DFT results

According to DFT (r2SCAN), B1 calcia has a volume of 13.8 Å³ per atom. In experiments on it, the volume is 13.92 Å³/atom (298 K, diffraction).